We ran rMS-RPBEl on CrMn3Ni2 (space group Amm2, no. 38) and found that its V/N is 10.5 A^3/atom.

We ran vdW-DF-cx on COTe (space group R3m, no. 160) (+1% [11-20] uniaxial strain) and found that its strain energy Es is -0.030 meV atom⁻¹ and its uniaxial tensile stress (negative in compression) is 0.072 GPa.

When ordered GeSe0.75Te0.25 (space group R3m, no. 160) is calculated with DFT-r2SCAN, the formation energy is 0.00 eV/atom.

When BaNi2Zn3 (space group Cmcm, no. 63) ([001], [010] shear strain component = +2.25%) is calculated with DFT-PBEsol, the electronic DOS in a window of about ±0.4 eV centered on the Fermi energy is 0.577 states/eV per atom, the strain energy Es is 1.271 meV atom⁻¹ and the τ is 1.059 GPa.

We ran PBEsol+DMFT on NiSiP2 (space group P-4m2, no. 115) (ordered, space group P-4m2) and found that its calculated energy gap is 0.00 eV.

When Eu2GeN2O2 (space group P-3m1) is calculated with SevenNet-0 (machine-learned potential), the V/N is 16.7 A^3/atom.

We ran GLLB-SC on GeIBr2 (space group C2/m, no. 12) (at 2 GPa) and found that its effective mass of electrons is 0.85 m_0.

Experiment gives unstrained Ne (solid, Fm-3m) a band gap of 21.4 eV (single crystal). We ran revPBE0 on neon (space group Im-3m, no. 229) (+2% (001) biaxial strain) and found that its calculated Eg (direct) is 15.78 eV.

We ran PET-OMat-S (machine-learned potential) on ordered YSc0.5In0.5N2 (space group Pmm2, no. 25) and found that its formation energy is -1.28 eV/atom.

When CI3F3Si (space group C2/m, no. 12) (at 1.5 GPa) is calculated with rVV10, the effective mass of electrons is 0.96 m_0.

When Zn3Be2S4Se (space group I-4m2, no. 119) is calculated with r2SCAN-L, the calculated Eg (direct) is 3.067 eV.

When double perovskite Cs2AgAsCl6 (keeping the Cs2AgSbCl6 lattice) is calculated with G0W0+BSE, the index of refraction at 589 nm (excitons included) is 2.264.

When Cu2HgPbS4 (space group I-42m) is calculated with PET-MAD-S 1.6 (machine-learned potential), the elastic stiffness coefficient c44 is 28.74 GPa, the isotropic Poisson ratio (VRH) is 0.356, the polycrystalline longitudinal sound velocity is 3.863 km/s, the speed of sound (shear waves, polycrystal) is 1.828 km/s and the Debye temperature from elastic wave velocities is 217.9 K.

When LiLuS2 (space group R-3m) is calculated with PET-OMat-S (machine-learned potential), the formation energy is -1.87 eV/atom.

When SbAl3N2P2 (space group P3m1, no. 156) is calculated with OFR2, the formation energy is -0.47 eV/atom.

When HgInGa4Se8 (space group P-42m, no. 111) is calculated with PET-MAD-S 1.6 (machine-learned potential), the formation energy is -0.63 eV/atom.

When ordered K0.5Na0.5TaO3 (space group Amm2, no. 38) (+3% (100) biaxial strain) is calculated with SevenNet-0 (machine-learned potential), the strain energy Es is 15.95 meV atom⁻¹ and the ⟨σ∥⟩ (tension positive) is 5.795 GPa.

When C14H14B2N2O12Pt (space group P-1, no. 2) (at 6 GPa) is calculated with rVV10 (remark: doubtful: the cell isn't fully relaxed), the lowest optical phonon frequency at Γ (imaginary shown as negative) is 48.58 cm⁻¹.

When Ga4Se3S (space group P63mc) (+1.2% uniaxial strain along [1-100]) is calculated with rev-vdW-DF2, the V/N is 24.3 A^3/atom.

We ran DFT-PBEsol on RbMg4PAs2 (space group P4/mmm, no. 123) and found that its bulk modulus B is 29 GPa.

We ran DFT-PBEsol on VFeCoGa (space group P42/mmc, no. 131) (remark: doubtful) and found that its energy difference ΔE with respect to the F-43m ordered configuration is -12.88 meV atom⁻¹.

When Au3Ag4Cu2Sb3 (space group P3m1, no. 156) is calculated with DFT-HSE06, the calculated energy gap is 0.00 eV.

When Cs2IrF5 (space group P4/mmm, no. 123) is calculated with DFT-HSE06, the calculated energy gap is 2.42 eV.

When NaRuBiSbO6 (space group R3) (+2.4% biaxial strain in the (0001) plane, other dimensions held) is calculated with DFT-r2SCAN, the mean nearest-neighbour distance is 2.096 Å, the shortest Na–neighbor distance in the first coordination shell is 2.302 Å and the distance from sodium to the furthest atom in its first coordination sphere is 2.302 Å.

In the lab, unstrained Bi2Se3 (R-3m) shows a volume of 28.38 Å³/atom (diffraction). We ran r2SCAN+D3(BJ) on rhombohedral Bi2Se3 (space group R-3m) (-1% uniaxial strain along [11-20]) and found that its V/N is 28.9 A^3/atom.

We ran r2SCAN+D3(BJ) on Sn3Pt2S10 (space group P-3m1, no. 164) and found that its effective mass of electrons is 0.70 m_0.

When Cr2S2ClI (space group Pmm2) is calculated with r2SCAN+rVV10, the formation energy is -1.15 eV/atom.

We ran DFT-PBEsol on LaPd4Ag (space group F-43m, no. 216) and found that its electronic DOS in a window of about ±0.2 eV centered on the Fermi energy is 0.772 states/eV per atom, its shear modulus (VRH average) is 48.74 GPa, its Young's modulus E in the Hill approximation is 130.8 GPa, its elastic stiffness coefficient c11 is 191.4 GPa, its elastic stiffness coefficient c12 is 111.8 GPa and its elastic stiffness coefficient c44 is 55.78 GPa.

We ran DFT-r2SCAN on ordered Hg0.25Zn0.75S (space group P-43m, no. 215) (ordered, space group P-43m) and found that its V/N is 21.0 A^3/atom.

We ran rev-vdW-DF2 on Ti2SnS3Se3 (space group P3m1) (-1.5% uniaxial strain along [1-100]) and found that its electronic DOS in a window of about ±0.2 eV centered on the Fermi energy is 0.202 states/eV per atom, its strain energy Es is 1.824 meV atom⁻¹ and its uniaxial tensile stress (negative in compression) is -1.666 GPa.

When p-chloranil (C6Cl4O2) (at 3 GPa) is calculated with DFT (LDA), the hole effective mass (harmonic mean over directions) is 1.607 m_0.

We ran DFT-HSE06 on BaSnBi2 (space group Cmcm) (+3% biaxial strain in the (100) plane) and found that its electronic DOS in a window of about ±0.2 eV centered on the Fermi energy is 0.397 states/eV per atom.